Formula & Symmetry & System & Theory & Remark & Result & lab value \\
\hline
Nd$_3$Ni$_{13}$B$_2$ & P6/mmm, hexagonal & - & revTPSS & 4f moments left out & spin magnetic moment of Ni 0.33 μ_B & - \\
pyrope garnet Mg$_3$Al$_2$Si$_3$O$_{12}$ & - & - & r²SCAN0 & - & calculated direct band gap 8.59 eV & band gap = 8.7 eV (pyrope, 300 K, normal-incidence specular reflectance) \\
andradite (Ca$_3$Fe$_2$Si$_3$O$_{12}$) & - & - & HSE06 hybrid DFT & - & lattice parameter along the a axis 12.069 Å & a = 12.04 Å (garnet) \\
Ruddlesden-Popper Sr2TiO4 & I4/mmm & - & revPBE+D3 & - & atomic volume 13.6 Å³ per atom & volume = 13.58 Å³/atom (diffraction) \\
ZrAu2 & I4/mmm & - & r2SCAN meta-GGA & - & lattice parameter along the a axis 3.572 Å; c-axis lattice parameter 8.819 Å & a = 3.544, c = 8.732 Å (MoSi2 type) \\
chalcopyrite LiGaTe$_2$ & I-42d, tetragonal & - & r²SCAN+D3 & - & calculated energy gap 2.05 eV & band gap = 2.41 eV (chalcopyrite, single crystal, 298 K) \\
rock-salt TiC & Fm-3m & - & DFT (PBEsol) & - & atomic volume 9.9 Å³ per atom & volume = 10.13 Å³/atom (diffraction) \\
gamma-Ge$_3$N$_4$ & Fd-3m, cubic & - & rVV10 & - & ΔH$_f$ 0.08 eV atom⁻¹ & Ge3N4 (phase not stated): formation enthalpy = -15.1 kcal/mol (298 K) \\
Lu2O3 & Ia-3 & - & vdW-DF2 & - & compression modulus 140 GPa & bulk modulus = 144 GPa (powder, equation of state) \\
NbSe$_3$ & P2$_1$/m, monoclinic & - & HSEsol, Reuss's bound, as under hydrostatic pressure & - & compression modulus 26 GPa & - \\
SrGeO$_3$ & Pm-3m, cubic & - & revPBE+D3 & - & atomic volume 11.2 Å³ per atom & SrGeO3 (C2/c): volume = 15.91 Å³/atom (293 K, diffraction) \\
ICl & P21/c & - & LAK & - & lattice parameter along the a axis 12.015 Å; b-axis lattice constant 4.460 Å; c-axis lattice parameter 11.910 Å; lattice angle β 116.62 deg & - \\
rutile GeO2 & P42/mnm & - & SCAN & - & elastic stiffness coefficient c$_{33}$ 577 GPa; elastic stiffness coefficient c$_{44}$ 158 GPa; elastic stiffness coefficient c$_{66}$ 258 GPa & C33 = 599.4 GPa (rutile structure, 298 K), C44 = 161.5 GPa (single crystal, ultrasonics), C66 = 258.4 GPa (single crystal, ultrasonics) \\
K$_3$Ta$_2$AsSe$_{11}$ & Cc, monoclinic & geometry: r2SCAN-rVV10 & HSE06 hybrid DFT & - & calculated energy gap 1.97 eV & - \\
rocksalt AgBr & - & - & HSE06+D3 & - & TO phonon frequency at Γ 90.3 1/cm & zone-centre TO phonon = 79 cm⁻¹ (NaCl type) \\
clinopyroxene CaFeSi$_2$O$_6$ & - & - & rev-vdW-DF2 & - & lattice parameter along the a axis 9.964 Å; b-axis lattice constant 8.871 Å; c-axis lattice parameter 5.200 Å; lattice angle β 103.56 deg & a = 9.851, b = 9.021, c = 5.252 Å (powder XRD, on the paper's own axes) \\
delafossite CuInO$_2$ & - & - & r²SCAN+D3 & the highest of several in any direction & ν$_{LO}$(Γ) 724 1/cm & - \\
HgCl$_2$ & Pnma, orthorhombic & - & HSEsol & - & ΔH$_f$ -0.73 eV atom⁻¹ & formation enthalpy = -224.3 kJ/mol, or -0.7749 eV/atom (298.15 K) \\
Ti5Si3 & P63/mcm & - & SCAN & - & spin magnetic moment of Ti 0.00 μ_B & - \\
TiCoSn & F-43m, cubic & - & r2SCAN meta-GGA & - & E$_{coh}$ 4.51 eV atom⁻¹ & - \\
Ni$_2$ZrAl & Fm-3m, cubic & - & BLYP & - & net magnetic moment μ 0.00 Bohr magnetons per atom & - \\
δ-MoN & P63mc & - & HSE06 hybrid DFT & - & calculated energy gap 0.00 eV & band gap = 0 eV (hexagonal, ordered, a metal, no gap) \\
monoclinic HfO$_2$ & - & - & r²SCAN+rVV10 & - & lattice parameter along the a axis 5.091 Å; b-axis lattice constant 5.184 Å; c-axis lattice parameter 5.260 Å; lattice angle β 99.27 deg & a = 5.116, b = 5.172, c = 5.295 Å (on the paper's own axes) \\
Tl$_3$AsS$_4$ & Pnma, orthorhombic & geometry: r2SCAN-rVV10 & HSE06 with spin-orbit coupling & - & calculated direct band gap 2.12 eV & band gap = 1.8 eV \\
LiBa4Ta3O12 & P63mc & - & PBE+D3 & - & ΔH$_f$ -3.05 eV atom⁻¹ & - \\
CsCl-type LaMg & - & - & r²SCANh & - & ΔH$_f$ -0.15 eV atom⁻¹ & formation enthalpy = -5.7 kcal/mol (298 K) \\
B2 TlBr & - & - & SCAN & - & ΔH$_f$ -0.91 eV atom⁻¹ & formation enthalpy = -173.2 kJ/mol (298.15 K) \\
Eu & Im-3m, cubic & - & PBE0 & - & Debye characteristic temperature 128 K & Eu (phase not stated): Debye temperature = 118 K (low-temperature limit (0 K)) \\
BiO(IO$_3$) & Pca2$_1$, orthorhombic & - & r²SCAN+rVV10 & - & ΔH$_f$ -0.86 eV atom⁻¹ & - \\
cubic NbC & - & - & r²SCAN+D3 & - & net magnetic moment μ 0.00 Bohr magnetons per atom & - \\
Cu2ZnSnSe4 & I-42m & - & HSE06+D3 & - & lattice parameter along the a axis 5.623 Å; c-axis lattice parameter 11.315 Å & a = 5.681, c = 11.34 Å (stannite, 300 K) \\
monoclinic CrS & - & - & optB88-vdW & - & ΔH$_f$ -0.60 eV atom⁻¹ & formation enthalpy = -155.65 kJ/mol (monoclinic, 298 K) \\